{"compound": "CsGdMgS3", "space_group": "Cmcm", "method": "DFT (r2SCAN)", "mean atomic volume [Å^3/atom]": 29.2}
{"compound": "kesterite-type CZGeS", "method": "r2SCAN+rVV10", "mean atomic volume [Å^3/atom]": 18.3}
{"compound": "intermetallic Pd5Bi2", "space_group": "No. 12", "method": "DFT (r2SCAN)", "mean atomic volume [Å^3/atom]": 18.1}
{"compound": "SnZnCu2Se2S2", "space_group": "No. 31", "method": "DFT (r2SCAN)", "mean atomic volume [Å^3/atom]": 21.4}
{"compound": "strontium tantalum oxide (Sr2TaO4)", "space_group": "No. 139", "method": "DFT (r2SCAN)", "mean atomic volume [Å^3/atom]": 14.6}
{"compound": "Ruddlesden-Popper Sr3Cr2O7", "space_group": "I4/mmm", "method": "DFT (r2SCAN)", "mean atomic volume [Å^3/atom]": 12.1}
{"compound": "rhodium diantimonide", "space_group": "No. 14", "method": "DFT (r2SCAN)", "mean atomic volume [Å^3/atom]": 22.2, "lab value": "volume = 21.58 Å³/atom (diffraction)"}
{"compound": "intermetallic Mn3Al", "space_group": "No. 225", "method": "DFT (r2SCAN)", "mean atomic volume [Å^3/atom]": 14.7}
{"compound": "magnesium boronitride", "space_group": "No. 185", "method": "DFT (r2SCAN)", "mean atomic volume [Å^3/atom]": 12.4, "lab value": "Mg3BN3 (P63/mmc): volume = 12.46 Å³/atom (diffraction)"}
{"compound": "barium silver oxide (Ba4Ag2O)", "space_group": "No. 11", "method": "DFT (r2SCAN)", "mean atomic volume [Å^3/atom]": 39.8}
{"compound": "Ru28B12O", "space_group": "No. 156", "system": "spin-unpolarized", "method": "DFT (r2SCAN)", "mean atomic volume [Å^3/atom]": 11.3}
{"compound": "thulium rhodium antimonide (TmRhSb)", "space_group": "No. 62", "method": "DFT (r2SCAN)", "mean atomic volume [Å^3/atom]": 20.5}